Simulation summary

Calculations on KCu2S2 (Pnnm) with r2SCAN yield a heat of formation of -0.6 eV atom⁻¹.
Calculations on Mg₃WO₆ (R3, no. 146) with r²SCAN+rVV10 yield a mean atomic volume of 10 Å3/atom.
With r2SCAN, we obtain for tetragonal BaNi₂As₂ a solar absorption efficiency of a flat surface of 49 % and a daylight transmittance at a film thickness of 200 nm of 0.0 %.
With r2SCAN, we obtain for KHgScS₃ (P2₁/m, no. 11) an electronic dielectric constant of 5.38.
Calculations on Rb₂MgCdSb₂ (P6̄m2, no. 187) with r²SCAN+rVV10 with independent particles and HSE06's gap yield an independent-particle electronic dielectric constant of 8.44, a polarization anisotropy of the absorption onset of 1.32 eV, a maximum theoretical power conversion efficiency (PCE) of a solar absorber layer 500 nm thick of 29.1 % and an absorption coefficient at 589 nm of 5.76 per μm.
Calculations on CsCl-type thallium chloride with DD-RSH-CAM with spin-orbit coupling yield a computed bandgap of 2.8 eV. Measurements on it find a band gap of 3.2 eV (single crystal, luminescence excitation spectra).
With r2SCAN, we obtain for TaO(AsO₄) (P2₁/c, no. 14) a static dielectric constant κ of 16.
Calculations on Bi₂Ga₄O₉ (Pbam, no. 55) with r2SCAN yield a computed direct gap Eg^dir of 3.44 eV. As measured, it has a band gap of 2.75 eV (powder).
With r2SCAN, we obtain for skutterudite rhodium triphosphide a frequency shift per unit pressure of the highest Gamma-point phonon of 3.66 cm⁻¹ per GPa, a Grüneisen parameter γ of the highest Γ-point mode of 1.24, a Raman pressure coefficient ∂ω/∂p (highest-frequency Raman line) of 4.40 cm⁻¹ per GPa, a lowest mode Grüneisen parameter among Γ-point phonons above 50 cm⁻¹ of -0.06, a bulk modulus K under hydrostatic loading of 162 GPa and a highest zone-centre vibrational wavenumber excluding the longitudinal-optical (LO) shift of 478 cm⁻¹.
Calculations on baddeleyite-type niobium oxynitride (P2₁/c, no. 14) with r²SCAN+rVV10 yield a computed bandgap of 2.0 eV. Measurements on NbON (P21/c) find an optical gap of 2.1 eV (at an unstated temperature, on a film).
With an optimally tuned hybrid (PBE-based), we obtain for ScOBr (scandium oxybromide) (Pmmn, no. 59) a tuned fraction of short-range exact exchange of 46.4 % and a spread of the Wannier function used for tuning of 1.73 Å².
With r2SCAN, we obtain for Li2YIn (Fm-3m) a mean atomic volume of 20 Å3/atom.
With r²SCAN+rVV10, we obtain for KPdTlP₂ (Cmcm, no. 63) a magnetic moment of 0.0 μ_B/atom.
Calculations on AcGaO3 (R3m) with r²SCAN+rVV10 yield a heat of formation of -2.7 eV atom⁻¹.
With AMSET (r²SCAN's bands fitted to HSE06's, with spin-orbit coupling), we obtain for KTaN2 (I-42d) (temperature: 300, bands: hse06, carriers: holes, doping: 19) an AMSET thermopower at room temperature for 10¹⁹ cm⁻³ hole doping of 313 μV K⁻¹, an AMSET power factor S²σ at optimal hole doping at room temperature of 9.1 μW/(cm K²) and a maximum p-type thermoelectric figure of merit at room temperature (assumed κL) of 0.22.
Calculations on Te₃I₄Br₄ (C2/m, no. 12) with optB86b-vdW yield a mean atomic volume of 38 Å3/atom.